Compound, Symmetry, System, lab value, Theory, Remark, Result
gray As, No. 166, "tellurium substitutional, on 1 of 32 sublattice sites", -, DFT-PBEsol, -, substitution energy E_sub 0.59 eV
NbMo2, Fmmm, "(010) surface, 6.8 Å film", -, DFT (r2SCAN), doubtful: it includes the strain energy of another functional's geometry, specific surface energy 2.84 J/m2
ordered W0.5Mo0.5S2, No. 187, "neutral missing tungsten atom, +3% biaxial (0001) strain, 24-atom supercell, elemental reference states", -, PET-OMat-S+D3(BJ) (machine-learned potential), -, formation energy E_f 6.20 eV
Br2 In1 Nb1 P2, No. 6, -, -, PBE+D3(BJ), -, bulk modulus K 25 GPa
Mg1 N2 Si1, No. 156, -, "Mg1 N2 Si1 (wurtzite-type superstructure, orthorhombic, Pna21): band gap = 5.6 eV (powder, X-ray absorption and emission spectroscopy)", DFT (r2SCAN), -, theoretical Eg 1.94 eV
β-Si3N4, P63/m, "(0001) surface, 7.3 Å film", "bulk Si3N4 (c (cubic), Fd-3m): band gap = 4.8 eV", DFT-PBE, -, theoretical lowest direct band-gap energy E_dir 1.995 eV
chalcopyrite MgSiAs2, I-42d, "(110) surface, 12.6 Å film", -, DFT-PBEsol, -, electron affinity χ 4.33 eV
N2 Nb1 Zr1, No. 187, "(11-20) facet, 7.7 Å thick film", -, DFT-PBE, -, WF 3.81 eV
β-GaS, P63/mmc, "sheet, 2 layers", GaS (P63/mmc): ionisation energy = 6.5 eV, PBE+D3(BJ), -, ionization energy 5.95 eV
In1 Tl1, No. 166, "silver dopant on a thallium site, on 1 of 16 sublattice sites", -, DFT-PBE, -, a 3.443 angstrom; lattice constant c 16.96 angstrom; average distance from the impurity site to the 12 nearest atoms 3.358 angstrom; ΔV/V (per-atom volumes) -1.790 %
ordered Al0.75Ga0.25N, No. 221, "neutral nitrogen self-interstitial, pure-element reservoirs, 32-atom supercell", -, DFT-PBEsol, -, formation energy E_f 4.81 eV
Al1 In1 O3, No. 160, "(11-20) facet, 6.5 Å thick film", -, MACE-MPA-0 (machine-learned potential), -, specific surface energy 1.10 J/m2